DFT results

Task: estimate the GGA-PBE result for CoNiSi₂ (space group P2₁) ([001] axis strained uniaxially by +2%).
Answer: V/N 11.2 Å^3/atom

Task: estimate the r²SCAN result for SiGe (space group P-3m1).
Answer: V/N 21.4 Å^3/atom

Task: estimate the GGA-PBE result for Pd₃In₃Sn₂ (space group R3m) (pressure: 6 GPa).
Answer: V/N 20.7 Å^3/atom

Q: What does PET-OMat-S (machine-learned potential) give for A-type gadolinium oxide?
A: The V/N is 14.5 Å^3/atom.
When Gd2O3 (Ia-3) is measured, the volume is 15.70 Å³/atom (diffraction).

Task: estimate the r2SCAN+D3(BJ) result for TaVO₅ (space group Pmn2₁).
Answer: V/N 12.9 Å^3/atom
Experiment gives TaVO5 (Pnma) a volume of 16.19 Å³/atom (diffraction).

Q: What does PET-MAD-S 1.6 (machine-learned potential) give for tungsten trioxide (space group P-42₁m)?
A: The V/N is 13.9 Å^3/atom.
In the lab, WO3 (P21/c) shows a volume of 13.22 Å³/atom (diffraction).

Task: estimate the GGA-PBE result for tungsten phosphide (space group P-6m2).
Answer: V/N 14.7 Å^3/atom
In the lab, WP (Pnma) shows a volume of 14.39 Å³/atom (diffraction).

Task: estimate the MACE-MPA-0 (machine-learned potential) result for ZrWMo (space group Imma) (biaxial ε∥ = +1%, (001) plane).
Answer: V/N 18.7 Å^3/atom

Task: estimate the CHGNet 0.3.0 (machine-learned potential) result for Nb₂Mo₅ (space group Fmmm) ([100] axis strained uniaxially by +1%).
Answer: V/N 16.5 Å^3/atom

Q: What does MACE-MPA-0 (machine-learned potential) give for HfZr₂TiO₈ (space group P-4m2)?
A: The V/N is 11.3 Å^3/atom.

Q: What does PET-OMat-S (machine-learned potential) give for WAl (space group P-6m2)?
A: The V/N is 15.7 Å^3/atom.

Q: What does GGA-PBEsol give for Ta2O5 (space group Cmmm) (-1.6% biaxial strain in the (001) plane)?
A: The V/N is 13.4 Å^3/atom.
Experiment gives unstrained Ta2O5 (Pmmm) a volume of 12.73 Å³/atom (diffraction).